DFT results

vdW-DF2 gives a TaSTe(001) slab (I$\bar{4}$m2, tetragonal) (t$_{film}$ = 15.7 Å) (remark: doubtful: it includes the strain energy of another functional's geometry) a surface energy of 0.1 J m⁻².

HSE06@PBE predicts that a 2D sheet of MoSeTe (P3m1, trigonal) (2 ML) (remark: doubtful) has a VBM depth below vacuum of 5.6 eV.

PBEsol gives the (10-10) surface of Mg3Li2Au (P-3m1) (16.1 Å film) an electron work function of 3.2 eV.

HSE06@PBE predicts that an AgAlS$_2$(11$\bar{2}$0) slab (P3m1, trigonal) (t$_{film}$ = 15.7 Å) has a CBM depth below vacuum of 3.9 eV.

PBE+D3(BJ) gives In$_2$Te$_3$ (R$\bar{3}$m, rhombohedral) a density of states within about 0.4 eV of the Fermi energy of 0.331 states/eV per atom.

WC gives a neutral niobium-on-aluminum antisite defect in L21 NbFe$_2$Al (pure-element reservoirs, 32-atom supercell) (remark: doubtful: it includes the strain energy of another functional's geometry) a defect formation energy of 1.7 eV.

SevenNet-l3i5+D3(BJ) (machine-learned potential) gives BiSbSeTe2 (R3m) (remark: without LO-TO splitting) a highest-frequency Γ mode without LO–TO splitting of 167 1/cm.

PBE predicts that a neutral nitrogen vacancy defect (site 1 of 6) in In$_2$Ga$_3$AlN$_6$ (P3m1, trigonal) (calculated in a cell of 36 atoms) has a theoretical largest gap near E$_F$ of 0.728 eV and a theoretical E$_{gap}$ (HOMO-LUMO) of 0.000 eV.

PBEsol gives the (110) surface of chalcopyrite CuGaSe2 (I-42d) (4.0 Å film) a VBM depth below vacuum of 5.6 eV.

r2SCAN gives SrZn4Cu (Cmmm) a theoretical band-gap energy of 0.0 eV.

MEAM (force field) gives the (11-20) surface of Ti (P6/mmm) (11.3 Å film) a surface energy of 2.2 J m⁻². As measured, Ti (P63/mmc) has a mean surface energy of 1.7 J/m².

PBE gives a NiAs-type NiBi(10$\bar{1}$0) slab (t$_{film}$ = 3.6 Å) a density of states within about 0.2 eV of the Fermi energy of 1.370 states/eV per atom.

PBE0 predicts that a neutral chromium vacancy defect (site 3 of 3) in Cr$_2$S$_3$ (R$\bar{3}$, rhombohedral) (calculated in a cell of 30 atoms) (remark: doubtful: the moment doesn't fit the electron count, so bands are partly filled on this k-mesh) has a theoretical largest gap near E$_F$ of 0.869 eV, a theoretical E$_{gap}$ (HOMO-LUMO) of 0.000 eV, a cell spin magnetic moment of 0.500 μ_B and a maximum site-projected spin moment of 2.883 μ_B. In experiments on undoped Cr2S3 (R-3), the band gap is 0.98 eV (powder, UV-Vis absorption).

r2SCAN predicts that the (11-20) surface of CdZnSeTe (R3m) (6.5 Å film) has a VBM depth below vacuum of 5.7 eV.

LDA gives an InN(10$\bar{1}$0) slab (t$_{film}$ = 12.2 Å) (remark: doubtful: it includes the strain energy of another functional's geometry) a surface energy of 1.5 J m⁻².

LDA predicts that WS2 (P63/mmc) (remark: doubtful: it includes the strain energy of another functional's geometry) has an enthalpy of formation of -1.0 eV atom⁻¹. Measurements on it find a formation enthalpy of -259.41 kJ/mol (298 K).

PBEsol predicts that Mg2H4MoWO10 (P1) has an enthalpy of formation of -2.0 eV atom⁻¹.

LDA gives the (001) surface of Na3SbS4 (I-43m) (10.7 Å film) a VBM depth below vacuum of 6.1 eV.

PBE gives WMoSe$_3$Te (P3m1, trigonal) a theoretical largest gap near E$_F$ of 0.641 eV and a theoretical E$_{gap}$ (HOMO-LUMO) of 0.641 eV.

r2SCAN predicts that Hf$_4$C$_3$N (Pm$\bar{3}$m, cubic) has an incompressibility of 257 GPa.

PBE predicts that a CuSnP$_2$(110) slab (I$\bar{4}$2d, tetragonal) (t$_{film}$ = 5.9 Å) has a surface energy of 0.7 J m⁻².

PBEsol predicts that a tungsten substitutional on hafnium (site 1 of 2) in Hf$_3$TiN$_4$ (Cmmm, orthorhombic) (16.7% W doping) has a density of states within about 0.4 eV of the Fermi energy of 0.344 states/eV per atom.

PET-MAD-S 1.6+D3(BJ) (machine-learned potential) predicts that an InGaAsSb(11$\bar{2}$0) slab (R3m, rhombohedral) (t$_{film}$ = 8.8 Å) has a surface energy of 0.7 J m⁻².

WC gives a Ga$_2$AlN$_3$(11$\bar{2}$0) slab (P3m1, trigonal) (t$_{film}$ = 4.8 Å) (remark: doubtful: it includes the strain energy of another functional's geometry) a surface energy of 2.2 J m⁻².